DFT results

TPSS gives AgAl (space group P-6m2) (biaxially strained by +1% in the (0001) plane) a calculated band gap of 0.00 eV. HSE06 hybrid DFT gives Sr2NiTeO6 (space group I4/m) (remark: not the ground state) a calculated band gap of 3.26 eV. As measured, Sr2NiTeO6 (C2/m) has a band gap of 3.97 eV (powder, diffuse reflectance). DFT (PBE) gives CdIn2Se4 (space group I-42m) (at 3 GPa) a calculated band gap of 0.73 eV. Experimentally, CdIn2Se4 (phase not stated) at ambient pressure has a band gap of 1.55 eV (298 K). HSE06@PBE gives K2BrI (space group P4/mmm) a calculated band gap of 3.99 eV. HSE06@PBE predicts that SiO2 (space group P6222) (-1% uniaxial strain along [0001]) has a calculated band gap of 7.54 eV. When unstrained SiO2 (α-quartz, P3121) is measured, the band gap is 8.9 eV. rev-vdW-DF2 gives SnSSe (space group C2/m) a calculated band gap of 0.49 eV. As measured, SnSSe (alloy, P-3m1) has a band gap of 1.59 eV (nanostructure, diffuse reflectance). LDA (VWN) predicts that a sheet of WS2 (+0.75% biaxial strain in its plane) has a calculated band gap of 1.58 eV. DFT (PBE) gives monoclinic zirconium dioxide (space group P21/c) (biaxially strained by -1% in the (010) plane) a calculated band gap of 3.59 eV. In the lab, unstrained ZrO2 (P21/c) shows a band gap of 5.3 eV.